{"formula": "cubic LaB6", "sg": "Pm-3m, #221", "case": "ε_[001] = +3%, uniaxial", "xc": "SevenNet-0 (machine-learned potential)", "atomic volume [A^3/atom]": 10.4, "lab value": "unstrained LaB6 (Pm-3m): volume 10.26 Å³/atom (diffraction)"}
{"formula": "TaW2Ti", "sg": "Pmmm", "xc": "GGA-PBE", "remark": "without LO-TO splitting", "ω_max(Γ) [cm⁻¹]": 277}
{"formula": "HfSiC2", "sg": "P-4m2", "xc": "GGA-PBEsol", "B0 [GPa]": 176}
{"formula": "L12 Au3Pd", "sg": "Pm-3m", "xc": "GGA-PBEsol", "remark": "doubtful", "DOS within ~0.2 eV of EF [states/eV per atom]": 0.349}